{"compound": "ZnC4H2O4", "space_group": "C2/c, No. 15", "system": "carbon-site phosphorus (next to 1 H), x_P = 4.17%", "method": "HSE", "remark": "doubtful", "calculated widest band gap in the vicinity of the Fermi level [eV]": 2.259}
{"compound": "CuLuSrSe3", "space_group": "Cmcm, No. 63", "system": "lutetium-site yttrium, on 1 of 6 sublattice sites", "method": "HSE", "calculated widest band gap in the vicinity of the Fermi level [eV]": 1.983, "calculated HOMO-LUMO gap [eV]": 1.983}
{"compound": "GeO2", "space_group": "I-4, No. 82", "system": "oxygen-site phosphorus (site 2 of 2), on 1 of 24 sublattice sites", "method": "HSE", "calculated widest band gap in the vicinity of the Fermi level [eV]": 2.839, "calculated HOMO-LUMO gap [eV]": 2.839, "total spin moment per cell [Bohr magnetons]": 1, "maximum spin magnetic moment on a single atom [Bohr magnetons]": 0.495, "experimental value": "undoped GeO2 (rutile, P42/mnm): band gap = 4.68 eV (10 K, optical absorption)"}
{"compound": "2H-CuScO2", "space_group": "P63/mmc, No. 194", "system": "copper-site mercury, on 1 of 8 sublattice sites", "method": "RS-DDH", "remark": "doubtful", "calculated widest band gap in the vicinity of the Fermi level [eV]": 1.162, "experimental value": "undoped CuScO2 (phase not stated): optical gap = 3.3 eV"}
{"compound": "ordered Cd0.5Hg0.5S0.25Se0.75", "space_group": "Pm, No. 6", "system": "neutral selenium monovacancy (site 3 of 3), 32-atom supercell", "method": "HSE", "calculated widest band gap in the vicinity of the Fermi level [eV]": 1.195, "calculated HOMO-LUMO gap [eV]": 1.195}
{"compound": "SnAg2MgSe4", "space_group": "I-4, No. 82", "system": "tin-site bismuth, on 1 of 4 sublattice sites", "method": "HSE", "calculated widest band gap in the vicinity of the Fermi level [eV]": 0.786, "calculated HOMO-LUMO gap [eV]": 0.000}
{"compound": "GaSF", "space_group": "Pnnm, No. 58", "method": "HSE06+D3", "calculated widest band gap in the vicinity of the Fermi level [eV]": 4.615, "calculated HOMO-LUMO gap [eV]": 4.615}
{"compound": "ordered AlP0.875As0.125", "space_group": "Amm2, No. 38", "method": "r²SCAN", "calculated widest band gap in the vicinity of the Fermi level [eV]": 1.787, "calculated HOMO-LUMO gap [eV]": 1.787}
{"compound": "ordered Ga0.5Al0.5P0.75As0.25", "space_group": "Pm, No. 6", "method": "GGA-PBEsol", "calculated widest band gap in the vicinity of the Fermi level [eV]": 1.259, "calculated HOMO-LUMO gap [eV]": 1.259}
{"compound": "theta-Al2O3", "space_group": "C2/m, No. 12", "method": "HSE06@PBE", "calculated widest band gap in the vicinity of the Fermi level [eV]": 6.601, "calculated HOMO-LUMO gap [eV]": 6.601, "experimental value": "band gap = 7.4 eV (θ)"}
{"compound": "CaB2GeO6", "space_group": "R-3", "system": "Cr substituting for Ge, 1 in 4", "method": "GW (G0W0 from r2SCAN)", "calculated widest band gap in the vicinity of the Fermi level [eV]": 2.453, "calculated HOMO-LUMO gap [eV]": 2.453}
{"compound": "Al4SrO7", "space_group": "C2/c, No. 15", "system": "strontium-site yttrium, on 1 of 4 sublattice sites", "method": "TASK", "calculated widest band gap in the vicinity of the Fermi level [eV]": 6.141, "calculated HOMO-LUMO gap [eV]": 0.000, "experimental value": "Al4SrO7 (C2/c): optical gap = 5.11 eV (powder, doped with 15% Dy3+, combustion synthesis, UV absorption)"}
{"compound": "Nb2BaO6", "space_group": "Pbam, No. 55", "method": "r2SCAN+D3(BJ)-ATM", "calculated widest band gap in the vicinity of the Fermi level [eV]": 3.099, "calculated HOMO-LUMO gap [eV]": 3.099, "experimental value": "Nb2BaO6 (C2221): band gap = 3.84 eV (powder, diffuse reflectance)"}
{"compound": "Zn2CdS2Se", "space_group": "R3m, No. 160", "system": "neutral selenium monovacancy, 24-atom supercell", "method": "HSE12", "remark": "doubtful: the k-mesh, or the interpolation on it, may be too coarse", "calculated widest band gap in the vicinity of the Fermi level [eV]": 2.469, "calculated HOMO-LUMO gap [eV]": 2.469}
{"compound": "Sn3GeO8", "space_group": "C222", "method": "HISS", "calculated widest band gap in the vicinity of the Fermi level [eV]": 4.382, "calculated HOMO-LUMO gap [eV]": 4.382}
{"compound": "AlGa2Ag3Se6", "space_group": "I-4, No. 82", "system": "gallium-site thallium (site 2 of 3), on 1 of 4 sublattice sites", "method": "GGA-PBEsol", "calculated widest band gap in the vicinity of the Fermi level [eV]": 0.248, "calculated HOMO-LUMO gap [eV]": 0.248}
{"compound": "CdZn2Se3", "space_group": "I-4m2", "method": "DD-RSH-CAM", "calculated widest band gap in the vicinity of the Fermi level [eV]": 2.385, "calculated HOMO-LUMO gap [eV]": 2.385}
{"compound": "As2SSe2", "space_group": "P-1", "method": "r2SCAN+D3(BJ)", "calculated widest band gap in the vicinity of the Fermi level [eV]": 0.778, "calculated HOMO-LUMO gap [eV]": 0.778, "experimental value": "As2SSe2 (amorphous): optical gap = 1.62 eV (298 K, photon energy where absorption coefficient is about 8 cm-1, optical transmission)"}
{"compound": "HfRaS3", "space_group": "Amm2, No. 38", "method": "HSE", "calculated widest band gap in the vicinity of the Fermi level [eV]": 1.443, "calculated HOMO-LUMO gap [eV]": 1.443}
{"compound": "Zn3MnTe4", "space_group": "P-42m, No. 111", "method": "DFT-LDA", "calculated widest band gap in the vicinity of the Fermi level [eV]": 0.997, "calculated HOMO-LUMO gap [eV]": 0.997}
{"compound": "I", "space_group": "P2/c", "system": "neutral Xe interstitial, 32-atom cell", "method": "HSE06+D3(BJ)", "calculated widest band gap in the vicinity of the Fermi level [eV]": 1.061, "calculated HOMO-LUMO gap [eV]": 1.061, "experimental value": "undoped I (phase not stated): band gap = 1.3 eV (approximate)"}
{"compound": "VInO4-I", "system": "indium-site niobium (site 1 of 2), x_Nb = 25%", "method": "r2SCAN+rVV10", "remark": "doubtful", "calculated widest band gap in the vicinity of the Fermi level [eV]": 2.417}
{"compound": "SnHfMg2O6", "space_group": "R3, No. 146", "system": "neutral tin on the hafnium site, 40-atom supercell", "method": "HSE", "calculated widest band gap in the vicinity of the Fermi level [eV]": 5.174, "calculated HOMO-LUMO gap [eV]": 5.174}
{"compound": "Al7P6As", "space_group": "R3m, No. 160", "system": "neutral aluminum monovacancy (site 6 of 7), 56-atom supercell", "method": "r2SCAN+rVV10", "remark": "doubtful: the moment doesn't fit the electron count, so bands are partly filled on this k-mesh", "calculated widest band gap in the vicinity of the Fermi level [eV]": 1.044, "calculated HOMO-LUMO gap [eV]": 0.000}